Simulation summary

Formula, System, Theory, EA [eV], measured
γ-indium(II) selenide, "2D form, 1 monolayer", r2SCAN, 4.21, "InSe (layered, R3m): electron affinity 4.45 eV (few layers)"